First-principles data

Calculations on c-ZrO2 (under 6 GPa pressure) with GW (G₀W₀@LDA) yield a calculated band gap of 5.12 eV. When ZrO2 (cubic fluorite, Fm-3m) at ambient pressure is measured, the band gap is 5.8 eV (indirect). With PBE+D3(BJ), we obtain for AgAlS2 (P3m1) (under uniaxial strain of +1% in the [1-100] direction) a volume of 18.0 Å³/atom. When unstrained AgAlS2 (P3m1) is measured, the volume is 18.14 Å³/atom (diffraction). Calculations on moncheite (PtTe2) with DFT (LDA) yield a formation energy of -0.42 eV/atom. When it is measured, the formation enthalpy is -14 kcal/mol (298 K). With DFT-PBE, we obtain for Au2BiAsO8 (C2) (under uniaxial strain of +3% in the [100] direction) a calculated smallest direct gap of 1.122 eV. Calculations on W2TiRuO8 (Cm) with DFT-PBEsol yield a formation energy of -2.01 eV/atom. Calculations on ZrPtSi (F-43m) (-1% (001) biaxial strain) with PET-MAD-S 1.6+D3(BJ) (machine-learned potential) yield a lowest optical phonon at the zone centre (negative if imaginary) of 224.9 cm⁻¹. Calculations on MoTiN2 (R-3m) with PET-OMat-S (machine-learned potential) (remark: without LO-TO splitting) yield a highest zone-center phonon of 525 cm-1. Calculations on Ti3VO6 (R3) (under uniaxial strain of +0.75% in the [11-20] direction) with MACE-MPA-0 (machine-learned potential) yield a volume of 10.7 Å³/atom. With rev-vdW-DF2, we obtain for ordered W0.25Mo0.75Se0.5Te1.5 (P3m1) (under uniaxial strain of -3% in the [1-100] direction) a volume of 23.7 Å³/atom. Calculations on InGa2AlP4 (P-4m2) (+4.5% uniaxial strain along [001], other dimensions held) with HSE06@PBE yield a calculated band gap of 1.94 eV. Calculations on Lu2Bi2AsCl (P3m1) with r²SCAN+D3(BJ) yield a calculated band gap of 0.00 eV. Calculations on ordered Al0.25Ga0.75P (P-43m) (-1.5% (001) biaxial strain) with GFN1-xTB (tight binding) (remark: without LO-TO splitting) yield a highest zone-center phonon of 375 cm-1. Calculations on β-Y2Si2O7 (C2/m) (+3.38% shear strain between [010] and [100]) with DFT-r2SCAN (remark: doubtful: the differences between the cells may be largely numerical noise or rounding) yield an electron effective mass of 0.52 m_e. Calculations on ordered GaTe0.5Se0.25S0.25 (P3m1) (+2.4% (0001) biaxial strain) with PET-MAD-S 1.6+D3(BJ) (machine-learned potential) yield a volume of 27.3 Å³/atom. With DFT-PBEsol, we obtain for V2RuCoSi2 (R-3m) (-0.5% (0001) biaxial strain) a strain normal to the (0001) plane of 0.598 %. With DFT-PBE, we obtain for YNbNiZn (Pm) a density of states within about 0.2 eV of the Fermi level of 1.029 states/eV per atom and a mean Fermi velocity of 1.892 10⁵ m/s. Calculations on AuCu3Sn4 (Pmma) (+2% biaxial strain in (001), no Poisson relaxation) with DFT-PBEsol yield a density of states within about 0.4 eV of the Fermi level of 0.351 states/eV per atom, an energy relative to the unstrained cell of 8.912 meV/atom and a mean in-plane stress, positive in tension of 3.698 GPa. Calculations on ilmenite NaSbO3 (R-3) with DFT-PBE yield a bulk modulus of 71 GPa. With MACE-MPA-0 (machine-learned potential), we obtain for CrMoCN (Cm) a shear modulus (Hill average) of 90.23 GPa, a Young's modulus (Hill average) of 239.7 GPa, a highest zone-centre vibration of the computed cell of 501.4 cm⁻¹, a Poisson's ratio (Hill average) of 0.328, a longitudinal speed of sound in a polycrystal of 6.770 km/s and a transverse speed of sound in a polycrystal of 3.424 km/s. With rev-vdW-DF2, we obtain for ordered W0.25Mo0.75S2 (Imm2) a volume of 17.9 Å³/atom. Calculations on TiS (P63/mmc) (-1.5% uniaxial strain along [11-20]) with DFT-PBEsol yield a density of states within about 0.2 eV of the Fermi level of 0.509 states/eV per atom, an energy relative to the unstrained cell of 2.015 meV/atom and a uniaxial stress, positive in tension of -2.815 GPa. Calculations on EuIn2As2 (P63/mmc) (under uniaxial strain of -1% in the [1-100] direction) with DFT-PBEsol yield a volume of 26.8 Å³/atom. Experimentally, unstrained EuIn2As2 (P63/mmc) has a volume of 27.42 Å³/atom (90 K, diffraction). Calculations on TiNbRuAl (F-43m) (at 2.5 GPa) with rev-vdW-DF2 yield a density of states within about 0.2 eV of the Fermi level of 1.298 states/eV per atom and a mean Fermi velocity of 2.504 10⁵ m/s. With AM05, we obtain for GeZn3O4 (P3m1) a volume of 12.9 Å³/atom. Calculations on B1 FeO (+1% (001) biaxial strain) with SevenNet-0 (machine-learned potential) yield an energy relative to the unstrained cell of -0.504 meV/atom and a mean in-plane stress, positive in tension of -0.739 GPa. With PET-MAD-S 1.6 (machine-learned potential), we obtain for NbVO5 (Cm) a volume of 13.1 Å³/atom. Calculations on ZnCdO2 (P4/mmm) (+1.2% biaxial strain in the (100) plane) with DFT-r2SCAN (remark: without LO-TO splitting) yield a highest zone-center phonon of 465 cm-1. With GW (G₀W₀@PBE), we obtain for ZnTe (F-43m) (+2% biaxial strain in (111), no Poisson relaxation) a calculated band gap of 1.65 eV. In the lab, unstrained ZnTe (cubic, F-43m) shows a band gap of 2.25 eV (300 K). Calculations on ordered Si1.5Sn0.5C (I-4m2) (under 20 GPa pressure) with DFT-PBEsol yield a density of states within about 0.2 eV of the Fermi level of 0.340 states/eV per atom. Calculations on orthorhombic LaTaO4 with DFT-PBEsol yield a volume of 13.5 Å³/atom. In the lab, it shows a volume of 13.72 Å³/atom (diffraction). With DFT (LDA), we obtain for SnC4 (R3m) a density of states within about 0.2 eV of the Fermi level of 0.293 states/eV per atom. With DFT (LDA), we obtain for InGaAlP3 (C2221) (remark: doubtful: it includes the strain energy of another functional's geometry) a formation energy of -0.39 eV/atom.